## Ti3Mo2 [I4/mmm]
HSE12+SOC results
volume: 16.2 Å^3/atom

## GaLaNPd [P4/nmm]
BEEF-vdW results
volume: 18.2 Å^3/atom

## BaSrW2O8 [I-4]
WC results
volume: 15.5 Å^3/atom

## CuLaO<sub>3</sub> [Ama2]
SevenNet-l3i5 (machine-learned potential) results
volume: 14.2 Å^3/atom
experimental value: CuLaO3 (P4/mmm): volume = 11.59 Å³/atom (diffraction)

## α-Hf, +1% biaxial strain in the (10-10) plane
TPSS results
volume: 22.2 Å^3/atom
experimental value: unstrained Hf (P63/mmc): volume = 22.35 Å³/atom (diffraction)

## AgBaMg<sub>2</sub>Zn [I4mm]
vdW-DF results
volume: 27.9 Å^3/atom

## Se<sub>5</sub>TeTi<sub>3</sub> [P31m]
HSE06+D3(BJ) results
volume: 21.0 Å^3/atom

## ottemannite (S<sub>3</sub>Sn<sub>2</sub>), +1% uniaxial strain along [010]
HSE06 results
volume: 25.3 Å^3/atom
experimental value: unstrained S3Sn2 (Pnma): volume = 23.34 Å³/atom (diffraction)

## N<sub>2</sub>Si [Pa-3]
PBEsol results
volume: 7.3 Å^3/atom

## Sn4F4I3Br [Cm]
r2SCAN+rVV10 results
volume: 25.8 Å^3/atom

## ScNi2Si2 [I4/mmm]
HISS results
volume: 13.5 Å^3/atom

## Bi4Te4SeS [P2/m]
r2SCAN+rVV10 results
volume: 32.4 Å^3/atom

## CuGaHg<sub>2</sub>Se<sub>4</sub> [I-4]
r2SCAN+rVV10+SOC results
volume: 24.8 Å^3/atom

## AlC<sub>2</sub>Zr<sub>3</sub> MAX phase [P6<sub>3</sub>/mmc]
PET-OMat-S (machine-learned potential) results
volume: 16.0 Å^3/atom

## AgIPbSe [R3m]
PET-MAD-S 1.6 (machine-learned potential) results
volume: 29.4 Å^3/atom

## Rh<sub>2</sub>ScSi<sub>2</sub> [I4/mmm]
vdW-DF2 results
volume: 16.6 Å^3/atom

## Sn4Si3Ge3 [Cm]
r2SCAN+rVV10 results
volume: 26.0 Å^3/atom

## Ge<sub>5</sub>S<sub>2</sub>Se<sub>2</sub>Te [R3m]
HSE06 results
volume: 23.1 Å^3/atom

## F<sub>6</sub>SrTi [R-3m]
SOGGA results
volume: 12.8 Å^3/atom

## Pb2Sn2Se2TeS [Cm], +1.6% uniaxial strain along [010]
r2SCAN0 results
volume: 29.6 Å^3/atom

## AsCl<sub>3</sub>Zn<sub>3</sub> [Pm]
PET-OMAD-S (machine-learned potential) results
volume: 25.1 Å^3/atom

## HgMg<sub>3</sub>S<sub>2</sub>Se<sub>2</sub> [Pmm2]
PET-OMat-S (machine-learned potential) results
volume: 25.9 Å^3/atom

## Pt3Ag2Cu [P-3m1]
r2SCAN+SOC results
volume: 15.2 Å^3/atom

## AlAsS<sub>4</sub> [I-4]
PET-MAD-S 1.6+D3(BJ) (machine-learned potential) results
volume: 23.4 Å^3/atom